| Compound | Symmetry | Theory | Volume [Å³/atom] | experimental value |
|---|---|---|---|---|
| silver(I) phosphate | R3c | GGA-PBEsol | 13 | Ag3PO4 (P-43n): volume 13.68 Å³/atom (diffraction) |